With HSE06, we obtain for orthorhombic Ba4BiAsO8 (#65) (-0.75% uniaxial strain along [100]) a lattice constant a of 5.799 Å, a b-axis lattice constant of 13.50 Å, a unit-cell parameter c of 5.930 Å, a D_calc of 6.876 g/cm3, an average nearest-neighbour interatomic distance of 2.187 Å and a distance from bismuth to the closest atom in its first coordination shell of 2.300 Å.

Calculations on rhombohedral Cd3Zn4Te7 (cadmium zinc telluride) (#160) with r²SCAN yield a lattice constant a of 4.448 Å, a unit-cell parameter c of 76.88 Å, a D_calc of 5.643 g/cm3 and an average nearest-neighbour interatomic distance of 2.696 Å.

Calculations on orthorhombic ordered SrRu2Si1.5Ge0.5 (#38) with r²SCAN yield a lattice constant a of 6.026 Å, a b-axis lattice constant of 6.025 Å, a unit-cell parameter c of 10.23 Å, a D_calc of 6.582 g/cm3, an average nearest-neighbour interatomic distance of 2.553 Å and a distance from ruthenium to the closest atom in its first coordination shell of 2.348 Å.

Calculations on rhombohedral ordered In0.5Al0.5P0.25As0.75 (#160) with r²SCAN yield a lattice constant a of 4.128 Å, a unit-cell parameter c of 40.54 Å, a D_calc of 4.490 g/cm3 and an average nearest-neighbour interatomic distance of 2.494 Å.

Experiment gives Kr (solid, Fm-3m) at ambient pressure a density of 3.07 g/cm³ (solidified gas). With HSE06+D3, we obtain for cubic Kr (#223) (at 1.5 GPa) a lattice constant a of 6.907 Å, a D_calc of 3.378 g/cm3, an average nearest-neighbour interatomic distance of 3.556 Å, a distance from krypton to the closest atom in its first coordination shell of 3.454 Å, a maximum distance from Kr to its first-shell neighbors of 4.230 Å and a volumetric strain of -29.39 %.

Calculations on rhombohedral YAl3O6 (yttrium aluminum oxide) (#146) with r²SCAN yield a lattice constant a of 5.021 Å, a unit-cell parameter c of 13.19 Å, a D_calc of 4.599 g/cm3, an average nearest-neighbour interatomic distance of 1.903 Å, a distance from aluminum to the closest atom in its first coordination shell of 1.851 Å and a maximum distance from Al to its first-shell neighbors of 1.976 Å.

In the lab, Lu2V2O7 (Fd-3m) shows a = 9.933 Å (X-ray diffraction). Calculations on pyrochlore Lu2V2O7 (Fd-3m) with r²SCAN yield a lattice constant a of 9.899 Å, a D_calc of 7.722 g/cm3, an average nearest-neighbour interatomic distance of 1.987 Å, a distance from vanadium to the closest atom in its first coordination shell of 1.929 Å and a maximum distance from V to its first-shell neighbors of 1.929 Å.

Calculations on Sr2YAgSe4 (P2/m) (at 8 GPa) with r²SCAN yield a lattice constant a of 7.065 Å, a b-axis lattice constant of 4.126 Å, a unit-cell parameter c of 7.110 Å, a D_calc of 5.865 g/cm3, an average nearest-neighbour interatomic distance of 2.849 Å and a distance from yttrium to the closest atom in its first coordination shell of 2.803 Å.

Calculations on orthorhombic ordered Mg0.5Cd0.5S0.75Te0.25 (#65) with PBEsol yield a lattice constant a of 7.780 Å, a b-axis lattice constant of 11.02 Å, a unit-cell parameter c of 3.865 Å, a D_calc of 4.982 g/cm3 and an average nearest-neighbour interatomic distance of 2.693 Å.

With PBEsol, we obtain for orthorhombic FeRuB2 (iron ruthenium boride) (#44) a lattice constant a of 2.804 Å, a b-axis lattice constant of 4.773 Å, a unit-cell parameter c of 5.522 Å, a D_calc of 8.024 g/cm3 and an average nearest-neighbour interatomic distance of 1.906 Å.

Measurements on AgTlTe (Pnma) find a = 8.775, b = 4.867, c = 7.763 Å (diffraction, on the paper's own axes). Calculations on AgTlTe (Pnma) with r²SCAN yield a lattice constant a of 8.796 Å, a b-axis lattice constant of 4.910 Å, a unit-cell parameter c of 7.918 Å, a D_calc of 8.544 g/cm3 and an average nearest-neighbour interatomic distance of 2.998 Å.

With r²SCAN, we obtain for orthorhombic Pb3ZnSTe3 (#38) a lattice constant a of 4.433 Å, a b-axis lattice constant of 11.87 Å, a unit-cell parameter c of 9.891 Å, a D_calc of 7.032 g/cm3 and an average nearest-neighbour interatomic distance of 2.750 Å.